[r2SCAN] MgZrPtPd (space group F-43m): lattice constant a = 6.511 Å, density = 10.04 g/cm³, mean distance to the nearest neighbour = 2.819 Å, shortest distance between two atoms = 2.819 Å
[MACE-MPA-0 (machine-learned potential)] CdZnO2 (space group Cm), neutral O vacancy (site 7 of 8), 32-atom cell, from the pure elements: formation energy = 2.71 eV
[r2SCAN] Ga9 Sc1 Y2 (space group P4/mmm, tetragonal), neutral V_{Y}, 48-atom simulation cell: mean outward shift of the defect site's first shell of neighbours = -0.174 Å, largest shift of a host atom = 0.208 Å
[LDA] tetragonal AgTaO3 (1 0 0), 8.3 Å thick film: calculated band gap = 1.87 eV
[LDA (VWN)] NbRu2Fe (space group P4/mmm), (110) surface, 11.0 Å film: net magnetic moment = 0.92 μB per atom
[HSE06] Rb4Al3InGa2 (space group Imm2): volume = 32.4 Å³ per atom
[r2SCAN] In2 Te1 (0001) (space group P-3m1, trigonal), 11.0 Å thick film: surface energy = 0.29 J/m²
[SCAN+rVV10] O5 V1 Y2 (space group C2/c, monoclinic): largest spin moment on one atom = 0.908 μB
[HSE06] β-cristobalite-type GeO2 (space group I-42d, tetragonal): lattice constant c = 7.579 Å, density = 3.492 g/cm³ [experiment: GeO2 (tetragonal, P42/mnm): density 6.239 g/cm³ (298 K)]
[LDA] Al2 Ca1 Rh2 (1 0 0) (space group P4/nmm, tetragonal), 6.4 Å thick film: work function = 3.89 eV
[BEEF-vdW] As1 Pt1 Sb1 (space group P21/c, monoclinic) (remark: doubtful: it includes the strain energy of another functional's geometry): formation energy = -0.38 eV per atom
[PBEsol] Cd1 Mg1 S6 Zn4 (space group R3, rhombohedral), neutral V_{S} (next to 1 Cd, 1 Mg and 2 Zn), 48-atom simulation cell: calculated widest gap near the Fermi level = 2.104 eV, calculated gap between filled and empty levels = 2.104 eV
[PBEsol] Ba2CuWO6 (space group I4/mmm), neutral O vacancy (6-fold site), 30-atom cell: density of states within about 0.4 eV of the Fermi level = 0.098 states/eV per atom, spin polarisation near the Fermi level = -58.30 %, net spin moment of the cell = 0.997 μB, largest spin moment on one atom = 0.354 μB
[HSE06+D3(BJ)] NbS3-I (space group P-1), Ta substituting for Nb (site 1 of 2), 1 in 8: calculated widest gap near the Fermi level = 0.964 eV, calculated gap between filled and empty levels = 0.964 eV [experiment: undoped NbS3 (P-1): band gap 1.0 eV (photoconduction edge)]
[mTASK] Si1 Te2 (space group P21/c, monoclinic), freestanding sheet, 2-layer-thick film: calculated band gap = 2.39 eV
[HSE06+D3(BJ)] Mo1 S2 Se2 Ti1 (space group P3m1, trigonal), Br_{S} (next to 3 Ti), site fraction 1/8: density of states within about 0.4 eV of the Fermi level = 0.233 states/eV per atom
[r2SCAN] Au4Ag3 (space group Immm), (010) surface, 10.2 Å film: mean distance to the nearest neighbour = 2.871 Å, distance between the film's outermost nuclei = 8.254 Å, shortest distance between two atoms = 2.863 Å
[HSE03] Cu1 Pt2 Y1 (1 0 0) (space group I4/mmm, tetragonal), 4.1 Å thick film: work function = 3.70 eV
[PBEsol] Br2 Cl1 In2 K1 (space group I4/mmm, tetragonal): formation energy = -1.11 eV per atom
[rev-vdW-DF2] Br6 In1 Tl1 Zr1 (space group R3, rhombohedral): mean electron effective mass = 1.60 electron masses
[r2SCAN+D3(BJ)+SOC] H2 Hf2 Pd1 (space group I4/mmm, tetragonal): density of states within about 0.4 eV of the Fermi level = 0.578 states/eV per atom
[r2SCAN+D3(BJ)] Mo1 Se4 Te4 W3 (space group Pm, monoclinic), Br_{Te} (site 3 of 4), 25% Br doping: density of states within about 0.4 eV of the Fermi level = 0.247 states/eV per atom
[HSE06] KYTe2 (space group R-3m), (10-10) surface, 12.8 Å film (remark: doubtful): work function = 4.34 eV
[HSE06] Co1 Cs3 H6 (space group Fm-3m, cubic): calculated widest gap near the Fermi level = 4.095 eV, calculated gap between filled and empty levels = 4.095 eV
[HSE06] Y6PtZn5 (space group Cmmm), (010) surface, 14.9 Å film: calculated band gap = 0.00 eV
[r2SCAN] O6 V2 Zn1 (space group Amm2, orthorhombic), neutral Zn_{V} (7-fold site), 36 atoms per supercell, pure elements as reference: formation energy = 9.62 eV
[PBEsol] Ga1 Ru2 W1 (1 1 0) (space group P4/mmm, tetragonal), 8.4 Å thick film: density of states within about 0.2 eV of the Fermi level = 0.730 states/eV per atom
[WC] Al1 Au2 Ca1 (space group P63/mmc, hexagonal): density of states within about 0.4 eV of the Fermi level = 0.388 states/eV per atom
[PBEsol] Cu2 Ga3 Mn1 (space group P4/mmm, tetragonal): density of states within about 0.4 eV of the Fermi level = 0.424 states/eV per atom, spin polarisation near the Fermi level = -5.78 %, largest spin moment on one atom = 2.398 μB
[BEEF-vdW] Ga7 Te10 (space group R32, rhombohedral), Li_{Te} (site 3 of 5), site fraction 1/20 (remark: doubtful: it includes the strain energy of another functional's geometry): substitution energy = 0.04 eV
[r2SCAN] RbMgBi (space group P4/nmm), (100) surface, 7.4 Å film: ionization potential = 3.49 eV
[r2SCAN] Ag1 Mn1 O4 (0 1 0) (space group P21/c, monoclinic), 12.5 Å thick film: surface energy = 0.28 J/m²